DFT results

Ga₄TeSe₃ (space group R3m) by SCAN+rVV10 (remark: doubtful: it includes the strain energy of another functional's geometry) => energy relative to the Pm ordering -4.415 meV per atom
C₈H₈N₁₈O₈ (space group P1̄), +2% biaxial strain parallel to (001), zero out-of-plane strain by N12 => calculated E_g^dir 1.741 eV
SnMgLi₂Se₄ (space group I4̄) by MACE-MPA-0 (machine-learned potential) (remark: without LO-TO splitting) => maximum zone-center phonon frequency (no LO-TO splitting) 327 1/cm
L10 IrTi, -2.4% strain along the [001] axis, no transverse cell relaxation by HSE06 (remark: doubtful) => strain energy E_s 10.06 meV per atom
MoTaAsP (space group Imm2), [100] axis strained uniaxially by +0.75% by PET-OMat-S (machine-learned potential) => volume 16.2 Å³ per atom
MgBa₂S₂Br₂ (space group I4/mmm), under biaxial strain of +2.4% in the (001) plane by WC => strain energy E_s 9.092 meV per atom, average in-plane normal stress (+ tensile, − compressive) 2.022 GPa
ZnAg₂Pt₆ (space group Fmmm), under biaxial strain of +2.4% in the (001) plane by r²SCAN => longest Ag bond length in the first coordination shell 2.842 angstrom, ε_⊥ (normal to the (001) plane) -3.306 %
Bi₂RuKO₆ (space group R3) by SevenNet-l3i5 (machine-learned potential) => second-order elastic constant C44 23.34 GPa, Poisson's ratio (Voigt–Reuss–Hill average) 0.390, longitudinal wave velocity of the polycrystalline aggregate 3.578 km/s, transverse wave speed c_T in a polycrystalline solid 1.522 km/s, Debye temperature Θ_D from the average sound velocity 203.6 K
In₃LuC₃ (space group P6₃/mmc) by GGA-PBEsol (remark: doubtful: the gap is so narrow that the bands may be inverted) => orientationally averaged effective hole mass (harmonic average) 0.131 m_e
Sc2InTe (space group R3m) by PET-OMAD-S (machine-learned potential) => second-order elastic constant C44 43.38 GPa, Poisson's ratio (Voigt–Reuss–Hill average) 0.295, longitudinal wave velocity of the polycrystalline aggregate 4.293 km/s, transverse wave speed c_T in a polycrystalline solid 2.316 km/s, Debye temperature Θ_D from the average sound velocity 265.4 K
Nb₂Mg₄O₉ (space group P3) by r²SCAN (remark: doubtful) => m_e* 5.32 m_e
BaGe2O3 (space group C2/c), at 2 GPa by GW (G0W0 from HSE06) => calculated E_g^dir 3.416 eV, median of the energy distribution of optical transitions 7.759 eV
TiSc₂As₃ (space group P3̄m1) by rSCAN (remark: doubtful: it includes the strain energy of another functional's geometry) => enthalpy of formation -1.40 eV per atom
rhombohedral lanthanum orthochromite by r²SCAN => volume 11.7 Å³ per atom [experimental value: volume 11.79 Å³/atom (diffraction)]
Ag₃K₂FrSb₂ (space group R3̄m) by DD-PBE0 => calculated E_g^dir 1.546 eV
InRh₂Pu₂ (space group P4/mbm), [100] axis strained uniaxially by +1.6% by HSE06 => magnetization M 2.03 μB per atom
Al₂PAs (space group Pmn2₁), [010] axis strained uniaxially by -2.4% by HSE06 => calculated E_g^dir 2.178 eV, orientationally averaged effective hole mass (harmonic average) 0.398 m_e
Zn₂MoTi₂Zr (space group Cmmm) by r2SCAN+SOC => volume 16.6 Å³ per atom
Au₂LiF₆ (space group P321) by SevenNet-l3i5 (machine-learned potential) => volume 14.8 Å³ per atom
sodium tetrafluoroaurate(III) (NaAuF₄) (space group P4/mmm) by r²SCAN => density of states within about 0.2 eV of the Fermi energy 0.157 states/eV per atom
bismuthyl fluoride (BiOF) (space group R3̄m), pressure: 6 GPa by r²SCAN => volume 14.6 Å³ per atom [experimental value: BiOF (P4/nmm) at ambient pressure: volume 14.66 Å³/atom (diffraction)]
ZnPd₂Mg (space group Pm3̄m) by r2SCAN+SOC => enthalpy of formation -0.66 eV per atom
hexagonal diamond elemental silicon, shear strain of +1.5% between the [0001] and [11̄00] directions by HISS => calculated energy gap 1.22 eV [experimental value: unstrained Si (4-layer polytype, P63/mmc): band gap 1.2 eV (optical transmission)]
Pt₂Mo₂W (space group I4mm) by EAM (force field) (remark: doubtful: it relaxed to a cell whose proportions differ from the given one's by over 8%) => Hill-averaged shear modulus G_H 84.07 GPa, VRH Young's modulus 226.0 GPa, second-order elastic constant C11 343.6 GPa, second-order elastic constant C12 188.0 GPa, second-order elastic constant C13 196.1 GPa, second-order elastic constant C33 330.3 GPa